First-principles data

When tetragonal SiS2 in I-42d is calculated with SCAN+rVV10, the theoretical electronic band gap is 3.35 eV.

We ran GLLB-SC on orthorhombic AlBN2 in Pmc2_1 (biaxially strained by +1% in the (001) plane) and found that its theoretical electronic band gap is 6.74 eV.

We ran r²SCAN on half-Heusler ScRhTe and found that its theoretical electronic band gap is 0.84 eV.

When tetragonal RuRh2Pt in I-4m2 is calculated with r2SCAN+rVV10, the theoretical electronic band gap is 0.00 eV.

We ran HSE06 on HfIr in Pmma and found that its theoretical electronic band gap is 0.00 eV.

When RbAuICl in Cm (on the lattice of KAuICl) is calculated with GW (G₀W₀@HSE06), the theoretical electronic band gap is 6.08 eV.

Measurements on BP (F-43m) find a band gap of 2.0 eV (300 K). We ran GW (G₀W₀@HSE06) on BP in P-6m2 and found that its theoretical electronic band gap is 1.28 eV.

When cubic Sr2AlAsO6 in Fm-3m (-1% strain applied along the [111] axis) is calculated with GGA-PBEsol (remark: doubtful: two programs disagree under PBEsol), the theoretical electronic band gap is 1.42 eV.

When Ni4AlAs3 in P-6m2 is calculated with r²SCAN, the theoretical electronic band gap is 0.00 eV.

When monoclinic CsAlTe2 in C2 (constrained to the CsGaTe2 lattice) is calculated with B3PW91, the theoretical electronic band gap is 3.41 eV.

Experimentally, Cu2ZnGeS4 (I-4) has a band gap of 2.07 eV (300 K, optical transmission). We ran HSE06 on kesterite Cu2ZnGeS4 and found that its theoretical electronic band gap is 1.91 eV.

We ran r²SCAN on LaAu4ZnIn in I-4m2 (on the lattice of SrAu4ZnIn) and found that its theoretical electronic band gap is 0.00 eV.

When rhombohedral KBiTe2 in R3m (at 3 GPa) is calculated with GW (G₀W₀@r2SCAN), the theoretical electronic band gap is 1.79 eV.

We ran B3LYP on BaCu2O2 in I41/amd (at 6 GPa) and found that its theoretical electronic band gap is 3.25 eV.

We ran GGA-PBEsol on cubic Sc6Sn2C in Fm-3m (constrained to the Sc6Sn2O lattice) and found that its theoretical electronic band gap is 0.00 eV.

When tetragonal ZrIrNiSi2 in I-4m2 is calculated with HISS, the theoretical electronic band gap is 0.00 eV.

Measurements on BaTiO3 (tetragonal, P4mm) find a band gap of 3.3 eV. We ran ωB97X on rhombohedral BaTiO3 in R3m and found that its theoretical electronic band gap is 8.81 eV.

When tetragonal NiTaO4 in I-4m2 is calculated with HSE06 (remark: doubtful: a missing or small moment may come from starting with too little spin, or none), the theoretical electronic band gap is 0.00 eV.

We ran HSE06 on K3BrCl2F6 in C2/m and found that its theoretical electronic band gap is 4.90 eV.

We ran GGA-PBEsol on trigonal Ag2SnF6 in P-31m and found that its theoretical electronic band gap is 0.96 eV.

We ran DSH on monoclinic PtTeBr2 in P2_1/m and found that its theoretical electronic band gap is 1.90 eV.

When cubic Pb6SiO8 in F-43m is calculated with PBEsol+SOC, the theoretical electronic band gap is 2.13 eV.

When tetragonal MgScHf in P4/nmm is calculated with r²SCAN, the theoretical electronic band gap is 0.00 eV.

We ran HSE06 on KNaMg2Si4O10F2 in C2/m (-1.5% uniaxial strain along [100]) and found that its theoretical electronic band gap is 7.28 eV.

Experimentally, unstrained CuSiO3 (dehydrated dioptase, R-3) has a band gap of 3.52 eV (powder, 300 K, UV-VIS reflectance). When orthorhombic CuSiO3 in Pmma (biaxially strained by +1% in the (001) plane) is calculated with RS-DDH (remark: not the ground state), the theoretical electronic band gap is 4.67 eV.

We ran HISS on ScZrGa in P4/nmm and found that its theoretical electronic band gap is 0.00 eV.

We ran HSE12s on rhombohedral Au2SnSb in R-3m (biaxially strained by -1.5% in the (11-20) plane) and found that its theoretical electronic band gap is 0.00 eV.

When wurtzite-derived Mg2SbN3 in Cmc21 is calculated with HSE06, the theoretical electronic band gap is 2.71 eV.

We ran HSE06 on orthorhombic YPb2 in Cmcm ((100) plane strained biaxially by +1.5%, remaining dimensions unchanged) and found that its theoretical electronic band gap is 0.00 eV.

We ran GGA-PBEsol on SrV2PdO8 in P-3 and found that its theoretical electronic band gap is 1.85 eV.

We ran BLYP on tetragonal ordered Hf2Ge0.5Si0.5 in I422 and found that its theoretical electronic band gap is 0.00 eV.

When monoclinic ordered K0.4Li0.6I in C2/m is calculated with HSE06, the theoretical electronic band gap is 4.91 eV.